DFT results

Crystal & Symmetry & Case & Method & V/N [Å³/atom] & experiment \\
\hline
BaCu2 & P6/mmm, No. 191 & - & PET-OMat-S (machine-learned potential) & 24.8 & - \\
Cd2HgS2Te & I-4m2, No. 119 & - & Stillinger-Weber (force field) & 27.7 & - \\
AgInSe2 (AISe) & R-3m, No. 166 & +0.75% strain applied along the [1-100] axis & HSE06 & 23.0 & unstrained AgInSe2 (I-42d): volume = 27.27 Å³/atom (diffraction) \\
Al4N3As & R-3m, No. 166 & - & r2SCAN & 10.8 & - \\
α-zinc diphosphide & P4_32_12, No. 96 & (001)-plane biaxial strain: +2% & r2SCAN & 20.2 & unstrained ZnP2 (P43212): volume = 19.82 Å³/atom (diffraction) \\
AgSb3O6 & P2/m, No. 10 & - & r2SCAN & 15.4 & - \\
Nb2WTaC4 & Cm & - & PET-OMat-S (machine-learned potential) & 11.4 & - \\
BaLaTe2 & R-3m, No. 166 & (0001)-plane biaxial strain: -1% & SOGGA & 35.6 & - \\